Calculated properties

crystal & space group & system & theory & remark & result & experiment \\
\hline
Ti6C5Sb & R3m & - & r2SCAN & - & crystallographic density Dx 5.57 g cm⁻³; energy relative to competing phases 15 meV atom⁻¹; energy of cohesion 6.63 eV per atom; electronic DOS g(EF) 0.19 per eV per atom & - \\
La4Mg3W3O18 & P-1 & cadmium replacing lanthanum & r2SCAN, against HSE06's band edges & - & ionisation energy EA of the cadmium acceptor measured from the valence-band edge 1.41 eV; depth of the defect's deepest level from the nearer band edge 1.41 eV & - \\
CuAl2PN4 & I-42m & - & r2SCAN & - & shear modulus 121 GPa; tensile modulus 306 GPa & - \\
Sr4InO5 & I4 & (130) surface & r2SCAN & on (130), nearest to O and Sr & dissociation barrier of adsorbed H2 (r2SCAN) 0.08 eV; r2SCAN transition-state energy for H2 dissociation -0.02 eV & - \\
BiFeO4 & Cmmm & - & r2SCAN+U & - & atomic volume 12.1 A^3/atom & - \\
Rb4Ag3Cl10 & I4/mmm & - & r2SCAN+rVV10 & - & crystallographic density Dx 3.68 g cm⁻³; energy relative to competing phases 4 meV atom⁻¹; energy of cohesion 3.00 eV per atom; electronic DOS g(EF) 0.26 per eV per atom & - \\
Nb3VO6(SO4)4 & P1 & - & HSE06 & - & calculated band gap with SOC 2.88 eV & - \\
Mg6NiO8 & Fm-3m & - & r2SCAN+U & - & shear modulus 116 GPa; tensile modulus 279 GPa & - \\
LiSm4Ni & F-43m & (110) surface, no spin & r2SCAN & - & vacuum work function 2.90 eV & - \\
Li2GeSe3 & Cmc21 & element: Se & r2SCAN & - & average screening contribution to the Se 3d5/2 shift 0.93 eV & - \\
Zr3Ge2C2 & R-3m & - & r2SCAN & - & atomic volume 16.1 A^3/atom & - \\
HfNiGe(112) & Pnma & spin-unpolarized & r2SCAN & - & surface energy per unit area 2.04 J m⁻² & - \\
IrPdGa2(331) & Fm-3m & - & r2SCAN & - & vacuum work function 4.70 eV & - \\
LaNiIr & Imma & - & r2SCAN, from the Fermi surface & - & average plasma frequency ωp 3.46 eV & - \\
In4As3P & P-43m & - & r2SCAN+rVV10 & - & formation energy of the most stable exchange antisite pair 3.01 eV & - \\
Bi23RuO37 & P1 & - & r2SCAN & - & shear modulus 30 GPa; tensile modulus 73 GPa & - \\
magnesium fluoroborate & P-3m1 & - & r2SCAN+rVV10 & - & atomic volume 11.2 A^3/atom & - \\
Rh3Zn4 & R-3 & - & r2SCAN & - & formation enthalpy -0.45 eV per atom & - \\
CdAs2 & I4122 & - & HSEsol & - & atomic volume 24.4 A^3/atom & - \\
open-framework elemental silicon (Si24) & Cmcm & - & r2SCAN & - & atomic volume 21.6 A^3/atom & Si (Fd-3m): volume = 20.02 Å³/atom (diffraction) \\
Zr3Zn3N & Fd-3m & - & r2SCAN & - & formation enthalpy -0.85 eV per atom & - \\
HfSiAs & P4/nmm & - & r2SCAN & - & atomic volume 17.7 A^3/atom & - \\
KMn2N2 & I4/mmm & - & r2SCAN & - & bulk modulus 45 GPa & - \\
Ba3Ta4O12 & Im-3m & - & r2SCAN & - & net magnetic moment μ 0.00 μB per atom & - \\
Ca36N11Te18F & C2 & - & HSEsol & - & calculated band gap with SOC 0.85 eV; crystallographic density Dx 4.04 g cm⁻³; energy relative to competing phases 21 meV atom⁻¹ & - \\
TlCa16Si7O31F & Pm & - & PBE0 & - & net magnetic moment μ 0.00 μB per atom & - \\
RaLa2O4 & Pnma & - & r2SCAN & - & bulk modulus 94 GPa & - \\
K3NaRu2O8(010) & C2/c & - & r2SCAN & - & ionization potential 4.61 eV & - \\
TaAgAl & P4/nmm & - & r2SCAN & - & atomic volume 16.8 A^3/atom & - \\
Na5Ca7Co4N12 & Pm & - & PBEsol & - & shear modulus 35 GPa; tensile modulus 89 GPa & - \\
Sc3O4F & Cmc21 & - & r2SCAN & - & bulk modulus 145 GPa & - \\
rosiaite-type lead metaantimonate & - & - & r2SCAN & - & shear modulus 48 GPa; tensile modulus 124 GPa & - \\